Computed values

compound & symmetry & system & functional & result & observed \\
\hline
Mg4Se3O & P-43m & at the lattice parameters of Mg4Te3O & hybrid DFT (HSE06) & calculated direct gap Eg,dir 1.787 eV & - \\
lead strontium sulfide (Pb2SrS3) & P-3m1 & at the lattice parameters of Ba2SrS3 & WC & calculated direct gap Eg,dir 1.258 eV & - \\
Cd4S3Te & Cm & under uniaxial strain of -1.5% in the [100] direction & hybrid DFT (HSE06) & calculated direct gap Eg,dir 1.343 eV; E(ε) − E(0) 0.926 meV/atom; σ (uniaxial, tension positive) -0.706 GPa & - \\
magnesium zinc telluride (Mg2Zn3Te5) & I-4m2 & under uniaxial strain of +0.75% in the [110] direction & DFT (r2SCAN) & calculated direct gap Eg,dir 2.030 eV & - \\
wurtzite cadmium telluride & - & biaxially strained by -0.75% in the (11-20) plane & hybrid DFT (HSE06) & calculated direct gap Eg,dir 1.571 eV & CdTe (P63mc): band gap 1.47 eV (film, UV-Vis absorption) \\
CaK2IBr3 & Cm & +3% axial strain along [010] at fixed cross-section & hybrid DFT (HSE06) & calculated direct gap Eg,dir 4.653 eV & - \\
Al2BPAs2 & P3m1 & biaxially strained by +1% in the (0001) plane & hybrid DFT (HSE06) & calculated direct gap Eg,dir 1.058 eV & - \\
wolframite-type gallium tantalate & - & biaxially strained by +2.4% in the (001) plane & GW (G0W0 from HSE06) & calculated direct gap Eg,dir 5.865 eV & - \\
gallium aluminum antimonide (Ga3Al4Sb7) & I-4m2 & - & hybrid DFT (HSE06) & calculated direct gap Eg,dir 1.374 eV; hole effective mass (harmonic mean over directions) 0.152 mₑ & - \\
KNaTa2O6 & Fm-3m & -4.5% biaxial strain in the (001) plane, other dimensions held & mBJ & calculated direct gap Eg,dir 3.914 eV & - \\
Li2SrSiTe4 & I222 & - & hybrid DFT (HSE06) & calculated direct gap Eg,dir 1.310 eV; hole effective mass (harmonic mean over directions) 0.447 mₑ & - \\
In3NaP2Te2 & P-4m2 & biaxially strained by -1% in the (001) plane & HISS & calculated direct gap Eg,dir 1.634 eV; E(ε) − E(0) 1.368 meV/atom; ⟨σ∥⟩ (tension positive) -0.722 GPa & - \\